First-principles data

Task: estimate the MACE-MPA-0 (machine-learned potential) result for orthorhombic Zr₂NbNi₄Si₄ [Imm2].
Answer: bulk modulus 174 GPa

Task: estimate the PET-OMAD-S (machine-learned potential) result for monoclinic Ta₂Nb₄As₃Bi₃ [Cm].
Answer: bulk modulus 139 GPa

Task: estimate the PET-MAD-S 1.6 (machine-learned potential) result for rhombohedral Mg₂Zn₃STe₄ [R3m].
Answer: bulk modulus 44 GPa

Q: What does r2SCAN give for tetragonal Fe₆AlSi [P4/mmm]?
A: The bulk modulus is 163 GPa.

Task: estimate the PBEsol result for cubic Sr₂YFeO₆ [Fm3̄m].
Answer: bulk modulus 153 GPa

Task: estimate the PBEsol result for orthorhombic TiWMoCo [Imm2].
Answer: bulk modulus 218 GPa

Task: estimate the SevenNet-l3i5 (machine-learned potential) result for trigonal Bi₂STeH₂ [P3̄m1].
Answer: bulk modulus 82 GPa

Task: estimate the PET-OMat-S (machine-learned potential) result for hexagonal Laves phase Mn₂Co₃Ge.
Answer: bulk modulus 135 GPa

Q: What does PET-OMAD-S (machine-learned potential) give for orthorhombic Zr₃C₂N [Immm]?
A: The bulk modulus is 223 GPa.

Q: What does MACE-MPA-0 (machine-learned potential) give for orthorhombic Sb₄N₆O [Pnnm]?
A: The bulk modulus is 60 GPa.

Q: What does PBEsol give for tetragonal chromium nitride (CrN) [I4/mmm]?
A: The bulk modulus is 272 GPa.
As measured, CrN (Pnma) has a bulk modulus of 243 GPa (zero-pressure modulus from compression).

Q: What does PBEsol give for rhombohedral Ca₄S₃ [R3̄m]?
A: The bulk modulus is 46 GPa.

Task: estimate the MACE-MPA-0 (machine-learned potential) result for Mn2STe [I-42d] (remark: not the ground state).
Answer: bulk modulus 38 GPa

Q: What does MACE-MPA-0 (machine-learned potential) give for CoAg [P4/nmm]?
A: The bulk modulus is 109 GPa.

Task: estimate the r2SCAN+rVV10 result for hexagonal HfSSe [P6₃mc].
Answer: bulk modulus 37 GPa

Q: What does SevenNet-l3i5 (machine-learned potential) give for tetragonal VCrPt₆ [P4/mmm]?
A: The bulk modulus is 219 GPa.